| crystal | symmetry | case | functional | remark | result | observed |
|---|---|---|---|---|---|---|
| Pd2Si | Fm-3m | Au substituting for Pd, 1 in 16 | revTPSS | - | substitution energy E_sub 1.17 eV | - |
| WMoIn2As2 | C2/m | - | r2SCAN | doubtful: it includes the strain energy of another functional's geometry | ΔEf 0.24 eV per atom | - |
| In3AlGa2Se6 | Cm | - | LDA | - | electron effective mass 0.19 m_0 | - |
| HfSi | P63/mmc | (11-20) surface, 7.5 Å film | PBEsol | - | WF 4.34 eV | - |
| NaInF4 | R-3m | - | PBE | without LO-TO splitting | ω_max(Γ) 454 cm-1 | - |
| Pb3Cd2Se5 | C2/m | (010) surface, film 12.0 angstroms in thickness | LAK | - | electron affinity χ 3.33 eV | - |
| Na2TiWO6 | R3 | - | PBE | - | atomic volume 11.7 Å³ per atom | - |
| InGaAl2N4 | I-4 | (100) surface, film 6.8 angstroms in thickness | PBE0@PBE | - | IP 5.99 eV | - |
| Ca4ZnO5 | I4/m | (110) surface, 10.6 Å film | PBE | - | mean NN distance 2.212 Å; distance between the top and bottom atomic planes of the slab 9.263 Å; min. internuclear distance 2.052 Å | - |
| Al6As5P | Cm | (010) surface, film 12.1 angstroms in thickness | r2SCAN | - | IP 5.67 eV | - |
| alpha-NaS | P-62m | (10-10) surface, 17.6 Å film | PBE0@PBE | - | theoretical E_gap 2.22 eV | - |
| Ni3Te2 | P21/m | - | PBEsol | - | N(E) within ~0.2 eV of EF 0.819 states/eV per atom | - |
| TaTiRu2 | - | (110) film, about 9 Å thick | HSE06 | - | theoretical E_gap 0.00 eV | - |
| Sn2SeO3 | R-3m | - | LDA | - | electron effective mass 0.28 m_0 | - |
| IrO2 | P42/mnm | (100) surface, 4.5 Å film | PBEsol | - | E_surf 2.10 J/m2 | - |
| 1T'-molybdenum(IV) telluride | - | - | PET-OMAD-S (machine-learned potential) | doubtful: it includes the strain energy of another functional's geometry | ΔEf -0.24 eV per atom | formation enthalpy = -84 kJ/mol, or -0.2902 eV/atom (powder, 298.15 K, quoted from O'Hare and Hope) |